{"formula": "Cs", "sg": "R-3m", "observed": "Cs (Im-3m): volume 110.45 Å³/atom (5 K, diffraction)", "xc": "DFT (LDA)", "volume [Å3/atom]": 96.2}
{"formula": "FrRbAg2Te2", "sg": "P-3m1", "xc": "AM05", "direction-averaged hole mass m_h (harmonic mean) [m0]": 0.112, "Hill-averaged shear modulus G_H [GPa]": 14.01, "VRH-averaged elastic modulus E [GPa]": 35.23, "elastic stiffness constant C11 [GPa]": 62.25, "elastic stiffness constant C12 [GPa]": 26.87}
{"formula": "fluorite-type CoSi2", "sg": "Fm-3m", "case": "+2% biaxial strain in the (001) plane, other dimensions held", "observed": "unstrained CoSi2 (Fm-3m): resistivity 24 μΩ cm, resistivity 15 μΩ cm (single crystal, 298 K, high residual resistivity from defects)", "xc": "DFT-PBEsol", "ρ_ph(300 K) in the ab plane [μΩ cm]": 10.38, "c-axis resistivity due to electron-phonon scattering at 300 K [μΩ cm]": 10.78, "electron-phonon interaction constant lambda": 0.410, "electron MFP at 300 K [nm]": 9.555}
{"formula": "GeB2ZrS3O3", "sg": "P1", "xc": "MACE-MPA-0 (machine-learned potential)", "enthalpy of formation [eV per atom]": -1.58}
{"formula": "trigonal Mo4CuAl3", "sg": "No. 156", "case": "using the Ti4CuAl3 cell parameters", "xc": "DFT-HSE06", "theoretical energy band gap [eV]": 0.00}
{"formula": "tetragonal TiMoRu3Co3", "sg": "No. 115", "xc": "PBEsol+DMFT", "max. long-lived d moment (PM state) [μ_B]": 0.401, "largest unscreened (instantaneous) d-shell local moment [μ_B]": 1.763, "quasiparticle mass enhancement": 1.412}
{"formula": "orthorhombic MnFe3Ni2Ge2", "sg": "No. 69", "xc": "PET-OMat-S (machine-learned potential)", "volume [Å3/atom]": 12.0}
{"formula": "Ti2SiGeO8", "sg": "I-4m2", "xc": "SevenNet-0 (machine-learned potential)", "bulk modulus B_0 [GPa]": 228}
{"formula": "trigonal Sn6STe5", "sg": "No. 164", "case": "at 2 GPa", "xc": "DFT-r2SCAN", "unit-cell parameter a [angstrom]": 4.381, "cell length c [angstrom]": 21.42, "volumetric mass density [g/cm³]": 6.447, "average nearest-neighbor distance [angstrom]": 3.080, "distance from tellurium to the closest atom in its first coordination shell [angstrom]": 3.131, "maximum distance from Te to its first-shell neighbors [angstrom]": 3.135}
{"formula": "TaNiSi", "sg": "F-43m", "case": "at 5 GPa", "xc": "MACE-MPA-0 (machine-learned potential)", "remark": "without LO-TO splitting", "top zone-centre optical mode [cm⁻¹]": 323}
{"formula": "tetragonal TaW2Ga", "sg": "No. 123", "xc": "DFT-PBEsol", "elastic stiffness constant C13 [GPa]": 174.8, "elastic stiffness constant C33 [GPa]": 430.0, "elastic stiffness constant C44 [GPa]": 108.9, "intraband plasma frequency ω_p (isotropic average) [eV]": 4.476, "intraband plasma frequency ω_p (E ∥ ab) [eV]": 3.605, "Drude plasma frequency for light polarized along c [eV]": 5.840}
{"formula": "orthorhombic ZrTa2C", "sg": "No. 65", "case": "-1% equibiaxial strain in (001)", "xc": "DFT-HSE06", "theoretical energy band gap [eV]": 0.00}
{"formula": "tetragonal Ag2ZnCl4", "sg": "No. 121", "xc": "DFT-r2SCAN", "enthalpy of formation [eV per atom]": -0.93}
{"formula": "tetragonal MgLa2Y", "sg": "No. 99", "xc": "DFT-PBEsol", "bulk modulus B_0 [GPa]": 34}
{"formula": "ZrVNb2N4", "sg": "Pmm2", "xc": "DFT-r2SCAN", "enthalpy of formation [eV per atom]": -1.35}
{"formula": "trigonal CdZn2S3", "sg": "No. 156", "case": "+1.6% equibiaxial strain in (11-20)", "xc": "PBE0@PBE", "theoretical direct gap E_g,dir [eV]": 3.128}